C15 ZrCo2 (Fd-3m): theory against experiment

Bulk modulus: calculated: DFT (r2SCAN) 165 GPa; EAM (force field) 162.4 GPa; MACE-MPA-0 (machine-learned potential) 166.7 GPa; DFT-PBEsol 206.7 GPa; DFT-PBE 159 GPa | lab: 153 GPa
Formation energy: calculated: BEEF-vdW -0.286 eV/atom; RPBE -0.298 eV/atom; r²SCAN+rVV10 -0.218 eV/atom; PBE0 -0.172 eV/atom; DFT (r2SCAN) -0.214 eV/atom; DFT (LDA) -0.411 eV/atom; HSE06+D3 -0.163 eV/atom; rev-vdW-DF2 -0.357 eV/atom; hybrid DFT (HSE06) -0.167 eV/atom; DFT-PBEsol -0.366 eV/atom; DFT-PBE -0.328 eV/atom; MACE-MPA-0 (machine-learned potential) -0.312 eV/atom; rVV10 -0.335 eV/atom; mBEEF -0.239 eV/atom | lab: -107 kJ/mol, or -0.371 eV/atom (formation enthalpy, 298 K, direct synthesis calorimetry)
Volume: calculated: PET-OMATPES (a learned potential that was trained on r²SCAN), at its own relaxed structure and not DFT's 13.96 Å³/atom; r²SCAN+rVV10 13.22 Å³/atom; DFT-PBE 13.65 Å³/atom; hybrid DFT (HSE06) 13.19 Å³/atom; DFT (r2SCAN) 13.96 Å³/atom; BLYP 14.19 Å³/atom; DFT (LDA) 12.75 Å³/atom; r²SCAN+D3 13.74 Å³/atom; vdW-DF3-opt2 13.35 Å³/atom; vdW-DF-cx 13.17 Å³/atom; DFT-PBEsol 13.1 Å³/atom; LAK 15.1 Å³/atom; PBE+D3 13.23 Å³/atom; PBE0 15.27 Å³/atom | lab: 13.89 Å³/atom (diffraction)
Density: calculated: DFT-PBE 8.46 g/cm³; DFT (r2SCAN) 8.29 g/cm³ | lab: 8.46 g/cm³
Debye temperature: calculated: EAM (force field) 384.7 K; DFT (r2SCAN) 418 K; MACE-MPA-0 (machine-learned potential) 322.5 K; DFT-PBEsol 467.2 K | lab: 420 K (from elastic constants)
C11: calculated: EAM (force field) 228.1 GPa; DFT-PBEsol 310.3 GPa; MACE-MPA-0 (machine-learned potential) 215.4 GPa; DFT (r2SCAN) 246 GPa | lab: 233 GPa
Lattice constant a: calculated: LAK 7.13 Å; DFT-PBE 6.894 Å; revPBE 6.954 Å; PBE+D3 6.822 Å; optB86b-vdW 6.845 Å; vdW-DF-cx 6.818 Å; vdW-DF3-opt2 6.844 Å; rVV10 6.937 Å; rev-vdW-DF2 6.854 Å; DFT (LDA) 6.738 Å; DFT (r2SCAN) 6.84 Å; r²SCANh 6.985 Å; BEEF-vdW 6.95 Å; DFT-PBEsol 6.803 Å | lab: 6.954 Å (MgCu2 type (C15), X-ray diffraction); 6.94 Å (MgCu2 type); 6.953 Å (C15); 6.933 Å (diffraction)